PBEsol gives zeta′-Au5Sn (uniaxially strained by -0.75% along [0001]) a cell volume per atom of 18 A^3/atom. When unstrained Au5Sn (R32) is measured, the volume is 17.88 Å³/atom (diffraction).

r2SCAN gives In3AlPAs3 (Pmm2) (at a pressure of 4 GPa) a cell volume per atom of 25 A^3/atom.

LDA predicts that Hf2SnS3Se3 (P3m1) (ε_biax = -3% in the (0001) plane) has a cell volume per atom of 21 A^3/atom.

BEEF-vdW predicts that Ti3Si2 (P4/mbm) has a cell volume per atom of 15 A^3/atom.

r²SCAN+D4 predicts that SeOF2 (seleninyl fluoride) (Pca21) (at a pressure of 2 GPa) has a cell volume per atom of 14 A^3/atom. In experiments on SeOF2 (Pca21) at ambient pressure, the volume is 16.44 Å³/atom (diffraction).

PET-OMAD-S (machine-learned potential) predicts that TiGeO4 (I-4m2) (ε_biax = +2% in the (001) plane) has a cell volume per atom of 11 A^3/atom.

rVV10 predicts that ZrTiS2Se2 (P3m1) has a cell volume per atom of 23 A^3/atom.

HISS+SOC gives V2NP (P63/mmc) a cell volume per atom of 11 A^3/atom.

PET-MAD-S 1.6 (machine-learned potential) predicts that Li6BiSb (Pmmn) (2:2 superlattice) has a cell volume per atom of 18 A^3/atom.

HSE06 gives Li2MgZnAs2 (P-4m2) a cell volume per atom of 18 A^3/atom.

PBEsol predicts that Rb2CaClI3 (Immm) has a cell volume per atom of 42 A^3/atom.

HSE06 gives NbTa3 (P42/mmc) a cell volume per atom of 19 A^3/atom.